DFT results

- Au2Ba in No. 191: DFT-HSE06 (remark: doubtful) D(E) averaged from about 0.2 eV below to about 0.2 eV above E_F 0.277 states/eV per atom, average v_F 7.349 10⁵ m/s
- AlAs3Ga3N in No. 25: DFT-HSE06 D(E) averaged from about 0.2 eV below to about 0.2 eV above E_F 0.014 states/eV per atom
- Pt2RhSc in No. 123, +1% uniaxial strain along [100]: HISS D(E) averaged from about 0.2 eV below to about 0.2 eV above E_F 0.540 states/eV per atom, average v_F 6.065 10⁵ m/s, energy difference ΔE with respect to the unstrained lattice 1.044 meV atom⁻¹, σ_uniaxial (tensile > 0) 2.199 GPa
- Ta2Ti2MoP5 in P-6m2: DFT-r2SCAN D(E) averaged from about 0.2 eV below to about 0.2 eV above E_F 0.421 states/eV per atom, spin polarisation in the vicinity of the Fermi level -42.56 %, max. atomic spin moment m_s 0.488 μB
- AgLi2Y3 in No. 123: WC D(E) averaged from about 0.2 eV below to about 0.2 eV above E_F 0.983 states/eV per atom
- W3Ir in Pm-3n: WC D(E) averaged from about 0.2 eV below to about 0.2 eV above E_F 0.943 states/eV per atom
- Co8N in No. 225, on the lattice of Mn8N: HISS (remark: doubtful: the cell isn't fully relaxed) D(E) averaged from about 0.2 eV below to about 0.2 eV above E_F 0.677 states/eV per atom, spin polarisation in the vicinity of the Fermi level -72.88 %, max. atomic spin moment m_s 2.611 μB
- HfMg3Y2 in No. 123: DFT (LDA) D(E) averaged from about 0.2 eV below to about 0.2 eV above E_F 1.114 states/eV per atom
- AgInTaZn in No. 99: DFT-PBEsol D(E) averaged from about 0.2 eV below to about 0.2 eV above E_F 0.309 states/eV per atom, average v_F 5.657 10⁵ m/s, arithmetic mean of the Voigt and Reuss shear moduli 46.75 GPa, E_Hill 125.3 GPa, C11 220.9 GPa, C12 74.75 GPa
- As2CdZn2 in No. 166: rVV10 D(E) averaged from about 0.2 eV below to about 0.2 eV above E_F 0.342 states/eV per atom
- La2RhSe in No. 123: DFT-PBEsol D(E) averaged from about 0.2 eV below to about 0.2 eV above E_F 0.787 states/eV per atom, average v_F 4.006 10⁵ m/s, arithmetic mean of the Voigt and Reuss shear moduli 26.99 GPa, E_Hill 72.19 GPa, C11 97.13 GPa, C12 74.04 GPa
- AgPt4Sr in No. 216, on the lattice of CaPt4Ag: MS-B86bl D(E) averaged from about 0.2 eV below to about 0.2 eV above E_F 0.542 states/eV per atom
- Mg4IrAgSn2 in P-6m2: rVV10 D(E) averaged from about 0.2 eV below to about 0.2 eV above E_F 0.303 states/eV per atom
- P2ScV2Zr in No. 107: DFT-r2SCAN D(E) averaged from about 0.2 eV below to about 0.2 eV above E_F 0.386 states/eV per atom
- RhRu in No. 221: DFT-PBEsol D(E) averaged from about 0.2 eV below to about 0.2 eV above E_F 2.099 states/eV per atom, average v_F 3.017 10⁵ m/s, spin polarisation in the vicinity of the Fermi level -9.70 %, max. atomic spin moment m_s 0.258 μB
- RhCu7 in P4/mmm: N12 D(E) averaged from about 0.2 eV below to about 0.2 eV above E_F 0.402 states/eV per atom
- Mo (molybdenum) in No. 229: OFR2 D(E) averaged from about 0.2 eV below to about 0.2 eV above E_F 0.605 states/eV per atom, average v_F 8.039 10⁵ m/s, isotropically averaged Drude plasma energy 8.700 eV, directionally averaged resistivity–mean free path product 6.002 10⁻¹⁶ Ω m² [measured: plasma energy 7.5 eV; Mo (Im-3m): product of resistivity and mean free path 6.2 10⁻¹⁶ Ω m² (film, 295 K, by Fuchs' model, Fuchs-Sondheimer fit of resistivity against thickness)]
- AuNiSn in No. 129: MS-B86bl D(E) averaged from about 0.2 eV below to about 0.2 eV above E_F 0.606 states/eV per atom
- AgNiY in No. 74: DFT-HSE06 (remark: doubtful: it relaxed to a cell whose proportions differ from the given one's by over 8%) D(E) averaged from about 0.2 eV below to about 0.2 eV above E_F 0.410 states/eV per atom
- Ir2LaZr2 in No. 139, at 1 GPa: mBEEF D(E) averaged from about 0.2 eV below to about 0.2 eV above E_F 0.675 states/eV per atom
- MgRuCuSi in F-43m: DFT-HSE06 D(E) averaged from about 0.2 eV below to about 0.2 eV above E_F 0.334 states/eV per atom, average v_F 8.181 10⁵ m/s
- PtRu4Ti3 in No. 47: DFT-HSE06 D(E) averaged from about 0.2 eV below to about 0.2 eV above E_F 0.447 states/eV per atom
- AlCaIn in No. 139: DFT-PBEsol D(E) averaged from about 0.2 eV below to about 0.2 eV above E_F 0.510 states/eV per atom, arithmetic mean of the Voigt and Reuss shear moduli 26.36 GPa, E_Hill 66.11 GPa, C11 75.54 GPa, C12 28.42 GPa, C13 27.59 GPa
- GeSc2Te4 in No. 160: r²SCAN+rVV10+SOC D(E) averaged from about 0.2 eV below to about 0.2 eV above E_F 0.198 states/eV per atom